Computed values

crystal; symmetry; system; functional; remark; E_form [eV per atom]; measured
Ba2PdO3; Immm; -; PBEsol; -; -2.03; -
BaAg2Bi2; P4/nmm; -; SevenNet-0 (machine-learned potential); -; -0.43; -
orthorhombic TlInCdGeSe4; I222; -; rMS-RPBEl; -; -0.33; -
monoclinic Li4BaSrO4; C2/m; -; WC; doubtful: it includes the strain energy of another functional's geometry; -2.07; -
Ti2MnSeS5; Cm; -; rVV10; -; -1.14; -
tetragonal HfCuGeSi; P4/nmm; -; SevenNet-0 (machine-learned potential); -; -0.47; -
tetragonal DyAgSb2; P4/nmm; -; r²SCAN; -; -0.70; -
orthorhombic Sc2HfPd3Ge3; Amm2; -; r²SCAN; -; -0.94; -
orthorhombic Ca4AgCuN2; Amm2; -; HSE06; doubtful: it includes the strain energy of another functional's geometry; -0.51; -
monoclinic La4Te2SeS; P2/m; -; LDA; doubtful: it includes the strain energy of another functional's geometry; -1.88; -
Cu3Sn2Bi; P63/mmc; -; PBEsol; -; 0.01; -
monoclinic TaMoReSe6; Cm; -; BEEF-vdW; -; -0.60; -
triclinic Hf2FeCo3Ni3; P1; -; r²SCAN; -; -0.28; -
rhombohedral MgHfO3; R-3; -; r²SCAN; -; -3.52; -
cubic MgRh2; Fd-3m; -; PBEsol; -; -0.19; -
orthorhombic VF3; Pnma; -; r²SCAN+rVV10; -; -3.30; VF3 (R-3c): formation enthalpy = -1263 kJ/mol, or -3.272 eV/atom (quoted experimental enthalpy)
monoclinic Cd2MgHg3Zn2S8; C2; -; r²SCAN; -; -0.72; -
tetragonal W4Pt4AgAu3; I4mm; -; PBEsol; -; -0.14; -
tetragonal SrRhCoSi2; I-4m2; -; LDA; doubtful: it includes the strain energy of another functional's geometry; -0.76; -
tetragonal RhPt2Al3; P4/mmm; -; r²SCAN; -; -1.04; -
Co4Pd5PtNi2; P1; -; HSE06; doubtful: it includes the strain energy of another functional's geometry; -0.24; -
SnZnSeTe; P63mc; sheet, 1 layer; r²SCAN+rVV10; -; -0.33; -
tetragonal HfTi5Nb2N8; I4/mmm; -; HSE06; -; -1.61; -
Zr6IrCu5; Cmmm; -; PET-OMat-S (machine-learned potential); -; -0.27; -